{"compound": "tetragonal K2SF2Cl4", "space_group": "I4/mmm", "system": "using the K2SeF2Cl4 cell parameters", "method": "MN15-L", "calculated band gap [eV]": 2.10}
{"compound": "rhombohedral La2Te2S", "space_group": "R-3m", "system": "+3% equibiaxial strain in (0001), other strain components zero", "method": "PBE0-1/3", "calculated band gap [eV]": 3.09}
{"compound": "CdBi2S4", "space_group": "R-3m", "method": "DD-RSH-CAM", "calculated band gap [eV]": 1.69}
{"compound": "LaTaO4", "space_group": "Cmc21", "system": "+1.5% uniaxial strain along [100]", "method": "r²SCAN", "calculated band gap [eV]": 3.68}
{"compound": "ZrTaV6", "space_group": "Amm2", "system": "on the lattice of ZrTaNb6", "method": "HSE06", "calculated band gap [eV]": 0.00}
{"compound": "tetragonal GaHfSc", "space_group": "P4/nmm", "system": "using the ScHfSn cell parameters", "method": "vdW-DF-C09", "calculated band gap [eV]": 0.00}
{"compound": "tetragonal Ga2ScAg3Se6", "space_group": "I-4", "method": "r²SCAN", "calculated band gap [eV]": 1.46}
{"compound": "cubic Ta3Sr4NaO12", "space_group": "Im-3m", "method": "MN12-SX", "calculated band gap [eV]": 4.94}
{"compound": "trigonal LuY3La2O9", "space_group": "P3m1", "system": "(10-10) in-plane biaxial strain of +1.6%", "method": "HSE06", "calculated band gap [eV]": 5.57}
{"compound": "trigonal Hf3S4Te2", "space_group": "P3m1", "method": "rev-vdW-DF2", "calculated band gap [eV]": 0.00}
{"compound": "VBPO", "space_group": "P4/nmm", "method": "r²SCAN", "calculated band gap [eV]": 0.00}
{"compound": "TiOCl", "space_group": "Pmmn", "system": "-1.5% uniaxial strain along [010]", "method": "r2SCAN+D3(BJ)", "calculated band gap [eV]": 0.00, "expt.": "unstrained TiOCl (orthorhombic FeOCl type, Pmmn): band gap = 2.0 eV (optical spectroscopy)"}